DFT results

## F$_6$KTa (P4$_2$/mcm)
SevenNet-l3i5 (machine-learned potential) results
volume: 18 Å³/atom

## In3Ga2P4As (R3m), +0.75% uniaxial strain along [0001]
DFT-PBE results
volume: 25 Å³/atom

## orthorhombic BaCaZr2O6 (Amm2, #38)
SevenNet-l3i5 (machine-learned potential) results
volume: 15 Å³/atom

## O$_5$WZr (I4mm), P = 7.5 GPa
DFT (LDA) results
volume: 18 Å³/atom

## AuMn$_2$O$_4$Ti (Pmmm)
DFT (LDA) results
volume: 11 Å³/atom

## GeS$_2$Sb$_2$Te$_2$ (Cm), P = 0.5 GPa
PET-OMat-S (machine-learned potential) results
volume: 30 Å³/atom

## Re$_2$S$_7$SeSn$_2$ (Pm)
PBE+D3(BJ) results
volume: 20 Å³/atom

## LiMg7 (P-6m2)
DFT (LDA) results
volume: 21 Å³/atom

## BaO$_6$SrZr$_2$ (P4/mmm), P = 6 GPa
PET-OMat-S (machine-learned potential) results
volume: 14 Å³/atom

## CaO$_3$Ti (R-3)
PET-OMAD-S (machine-learned potential) results
volume: 12 Å³/atom
experimental value: CaO3Ti (Pnma): volume 11.18 Å³/atom (298 K, diffraction)

## Au$_5$Ir$_5$NaY (Cmm2)
PET-MAD-S 1.6 (machine-learned potential) results
volume: 19 Å³/atom

## HfO$_4$Si (P-3m1), P = 0.5 GPa
DFT-PBE results
volume: 23 Å³/atom
experimental value: HfO4Si (I41/amd) at ambient pressure: volume 10.73 Å³/atom (diffraction)

## CoNiSi$_2$ (Pmn2$_1$), -1% biaxial strain parallel to (100)
GFN1-xTB (tight binding) results
volume: 13 Å³/atom

## Laves phase Bi$_2$Cs (Fd-3m)
DFT (r2SCAN) results
volume: 39 Å³/atom

## GeSi$_7$ (P-43m)
DFT-PBE results
volume: 21 Å³/atom

## B$_2$Cl$_8$Mg (P-3m1)
PBEsol+D3 results
volume: 23 Å³/atom

## Ti2Nb2CN3 (Pmmm), -0.5% uniaxial strain along [010]
PET-OMAD-S (machine-learned potential) results
volume: 10 Å³/atom

## PW (I4$_1$md)
DFT (r2SCAN) results
volume: 14 Å³/atom
experimental value: PW (Pnma): volume 14.39 Å³/atom (diffraction)

## C$_2$HfW (R-3m), -1% [1-100] uniaxial strain
MACE-MPA-0 (machine-learned potential) results
volume: 11 Å³/atom

## BaVSe3 (P63/mmc), spins ferromagnetic
DFT-PBEsol results
volume: 24 Å³/atom
experimental value: BaVSe3 (P63/mmc): volume 24.87 Å³/atom (diffraction)

## PbSe$_2$Zn (R-3m)
DFT-PBEsol results
volume: 23 Å³/atom

## NNb (P6$_3$mc)
DFT-PBEsol results
volume: 13 Å³/atom
experimental value: NNb (Fm-3m): volume 10.47 Å³/atom (diffraction)

## Al$_4$AsP$_2$Sb (Pmm2), -2% [010] uniaxial strain
GFN1-xTB (tight binding) results
volume: 22 Å³/atom

## As$_3$Ga$_2$In (Imm2), -0.5% biaxial strain parallel to (010)
GFN1-xTB (tight binding) results
volume: 24 Å³/atom